Calculated properties

Formula; Symmetry; System; Method; Remark; Result; lab value
wolframite-type WZnO₄; -; Re at the W position, 1/4 substitution; r2SCAN+D3(BJ)-ATM; -; "computed max. energy gap near EF 2.163 eV; computed energy separation between the highest filled and lowest empty states 0.377 eV"; -
In₅ScCN₅; P1; two solute atoms near each other; PBEsol0; -; "computed max. energy gap near EF 1.716 eV; computed energy separation between the highest filled and lowest empty states 1.716 eV"; -
YScO4; Cm; Ca substituting for Y, 1 in 4; LDA; -; "computed max. energy gap near EF 3.431 eV; computed energy separation between the highest filled and lowest empty states 0.000 eV"; -
ilmenite-type VCuO₃; R-3; Ir at the vanadium position, 1/8 substitution; r2SCAN-L; -; "computed max. energy gap near EF 0.438 eV; computed energy separation between the highest filled and lowest empty states 0.000 eV"; -
Sn₂ZrHfSe₈; P3m1; -; HSE06+D3(BJ); -; "computed max. energy gap near EF 0.840 eV; computed energy separation between the highest filled and lowest empty states 0.840 eV"; -
AcHO₂; P2₁; -; HISS; -; "computed max. energy gap near EF 5.740 eV; computed energy separation between the highest filled and lowest empty states 5.740 eV"; -
Fe₂YO₄; P2/m; Co at the Fe position, 1/8 substitution; HSE06; doubtful: the cells may differ in a second way, such as a distortion that only some of them made, so their differences needn't come from the stated change; "computed max. energy gap near EF 1.394 eV; computed energy separation between the highest filled and lowest empty states 1.394 eV; largest atomic spin magnetic moment 4.042 μ_B"; -
tetragonal AgCsCl₂; -; -; WC; -; "computed max. energy gap near EF 2.398 eV; computed energy separation between the highest filled and lowest empty states 2.398 eV"; AgCsCl2 (Cmcm): band gap = 4.17 eV (powder, UV-vis absorption)
thortveitite-type Ca2As2O7; C2/m; S substituting for O (site 1 of 3), 1 in 21; PBEsol; doubtful: the cell's symmetry or starting geometry may have kept it from a lower structure; "computed max. energy gap near EF 2.270 eV; computed energy separation between the highest filled and lowest empty states 2.270 eV"; -
Nb₂SrBa₃O₉; P-3m1; H at the O position (6-fold site), 1/18 substitution; LDA; -; "computed max. energy gap near EF 2.820 eV; computed energy separation between the highest filled and lowest empty states 0.000 eV"; -
AgAuC₄N₄; P2/c; Hg at the Ag position, 1/4 substitution; rev-vdW-DF2; -; "computed max. energy gap near EF 1.278 eV; computed energy separation between the highest filled and lowest empty states 0.405 eV"; -
ZnCdMgSe₃; P3m1; In at the Zn position (site 2 of 2), 1/6 substitution; PBEsol; -; "computed max. energy gap near EF 0.748 eV; computed energy separation between the highest filled and lowest empty states 0.000 eV"; -
MoHf₂O₆; P-1; W at the Mo position, 1/4 substitution; HSE06; doubtful: the cell's symmetry or starting geometry may have kept it from a lower structure; "computed max. energy gap near EF 1.375 eV; computed energy separation between the highest filled and lowest empty states 0.149 eV"; -
MgTiTa2O8; C2; -; MN15; -; "computed max. energy gap near EF 6.421 eV; computed energy separation between the highest filled and lowest empty states 6.421 eV"; -
MgSO₄; Pmn2₁; -; TASK; -; "computed max. energy gap near EF 8.623 eV; computed energy separation between the highest filled and lowest empty states 8.623 eV"; -
Zn₃Cd₂Se₂Te₃; Cm; -; HLE16; -; "computed max. energy gap near EF 1.873 eV; computed energy separation between the highest filled and lowest empty states 1.873 eV"; -
SnGeBi₂Te₅; R3m; neutral Ge monovacancy, calculated in a cell of 36 atoms; HSE06; -; "computed max. energy gap near EF 0.297 eV; computed energy separation between the highest filled and lowest empty states 0.073 eV"; -
Y₃O₄Cl; Cmcm; -; HISS; -; "computed max. energy gap near EF 6.457 eV; computed energy separation between the highest filled and lowest empty states 6.457 eV"; -
orthorhombic BaH₄P₂O₈; -; neutral H monovacancy (site 2 of 2), calculated in a cell of 60 atoms; DD-PBE0; doubtful; computed max. energy gap near EF 5.065 eV; -
VTa₂O₆; P-31m; neutral native vanadium interstitial, calculated in a cell of 27 atoms; r2SCAN+rVV10; -; "computed max. energy gap near EF 0.264 eV; computed energy separation between the highest filled and lowest empty states 0.264 eV"; -
AlIn₂N₃; R3; neutral Cu interstitial defect, calculated in a cell of 24 atoms; LDA; -; "computed max. energy gap near EF 0.608 eV; computed energy separation between the highest filled and lowest empty states 0.000 eV"; -
InGa3Al2P6; C2; neutral In interstitial, 36-atom cell; HSE06; -; "computed max. energy gap near EF 1.476 eV; computed energy separation between the highest filled and lowest empty states 0.000 eV"; -
β-TeO₃; -; Li at the Te position, 1/8 substitution; PBEsol+SOC; -; "computed max. energy gap near EF 1.024 eV; computed energy separation between the highest filled and lowest empty states 0.000 eV"; undoped TeO3 (R-3c): band gap = 3.1 eV (reanalysis of a published diffuse reflectance spectrum)
ZrGe₂N₄; R3m; Al at the Ge position (3-fold site), 1/8 substitution; HSE06; doubtful: the moment doesn't fit the electron count, so bands are partly filled on this k-mesh; "computed max. energy gap near EF 2.460 eV; computed energy separation between the highest filled and lowest empty states 0.000 eV; total magnetization of the cell 0.750 μ_B; largest atomic spin magnetic moment 0.058 μ_B"; -